Calculated properties

crystal & symmetry & method & formation energy [eV/atom] & measured \\
\hline
cubic Zn$_{13}$Mg & Fm-3c & r2SCAN & -0.01 & - \\
Sc8Ru2Ag & Imm2 & r2SCAN & -0.32 & - \\
MgSn2Sb2 & Cmc21 & r2SCAN+rVV10 & -0.03 & - \\
tetragonal Ca$_{8}$P$_{5}$Cl & I-4 & r2SCAN & -1.51 & - \\
tetragonal beryllium sulphide & P4$_{2}$/mnm & r2SCAN & -1.16 & BeS (F-43m): formation enthalpy = -233 kJ/mol (298 K, thermochemical tables) \\
triclinic C$_{12}$H$_{14}$O$_{2}$ & P-1 & r2SCAN+rVV10 & -0.15 & - \\
triclinic SrMgCoP$_{2}$O$_{8}$ & P-1 & r2SCAN+U & -2.74 & - \\
orthorhombic PuCuCsTe$_{3}$ & Cmcm & r2SCAN+rVV10 & -1.03 & - \\
tetragonal Sn$_{4}$Au$_{3}$NiSr$_{2}$ & P-4m2 & r2SCAN & -0.52 & - \\
NbPd12Au3 & P4/mmm & r2SCAN & -0.19 & - \\
cubic Ca$_{4}$Ag$_{3}$CsF$_{12}$ & Im-3 & r2SCAN & -3.13 & - \\
hexagonal AlCo$_{3}$Hf$_{2}$ & P6$_{3}$/mmc & r2SCAN & -0.37 & - \\
triclinic GaPO$_{3}$S & P1 & r2SCAN & -1.82 & - \\
hexagonal Sn$_{2}$Al$_{3}$CuY$_{3}$ & P-62m & r2SCAN & -0.62 & - \\
tetragonal Sc$_{4}$CBi$_{2}$ & I4/mmm & r2SCAN & -0.83 & - \\
YCrIrO6 & P-31c & r2SCAN+U & -2.17 & - \\
rhombohedral Zr$_{6}$CBi & R-3 & r2SCAN & -0.38 & - \\
La2CuNpS5 & Cmc21 & r2SCAN & -2.04 & - \\
tetragonal La$_{4}$S$_{7}$ & I-42m & r2SCAN & -2.24 & - \\
LiTl3S2 & C2/m & r2SCAN+rVV10 & -0.66 & - \\
orthorhombic CdCeRbSe$_{3}$ & Cmcm & r2SCAN+rVV10 & -1.58 & - \\
cubic PuSr$_{6}$O$_{8}$ & Fm-3m & r2SCAN & -3.08 & - \\
tetragonal AgMnSc$_{2}$ & P4/mmm & r2SCAN & -0.16 & - \\
rhombohedral AuFr$_{3}$S$_{2}$ & R-3c & r2SCAN+rVV10 & -1.06 & - \\